Within SCAN, La₂NiGeO₆ (space group P4/mmm) is found to have a magnetization M of 0.19 μB per atom.
Within PBEsol, CoCuSn₂ (space group P-6m2) is found to have an atomic volume of 17.3 Å³/atom.
Within PBEsol, K₃AgCr₂O₈ (space group P-3m1) (cell parameters taken from K₃NaCr₂O₈) is found to have an avg. NN distance rNN of 1.918 Å and an average distance from the Ag site to its 6 nearest neighbors of 2.343 Å.
ZrGeO₄ (zirconium germanate) (space group P-4m2) was studied in PBEsol, where its effective mass of electrons equals 0.26 m_0.
AlBN₂ (space group P3m1) (+2% (0001) biaxial strain) was studied in HSE06@PBE, where its calculated electronic band gap equals 5.79 eV.
Within PBE, nitratine (NaNO3) (space group R-3c) is found to have an atomic volume of 13.1 Å³/atom. Measurements on it find a volume of 12.69 Å³/atom (diffraction).
Fe₃SbO₇ (space group R3m) was studied in PBE (remark: doubtful), where its density of electronic states g(E) within roughly 0.4 eV on either side of the Fermi level equals 0.373 states/eV per atom.
Within PBEsol, ordered Si₀.₈₇₅Ge₀.₁₂₅ (space group P-43m) (+1.2% (001) biaxial strain) is found to have an atomic volume of 20.6 Å³/atom.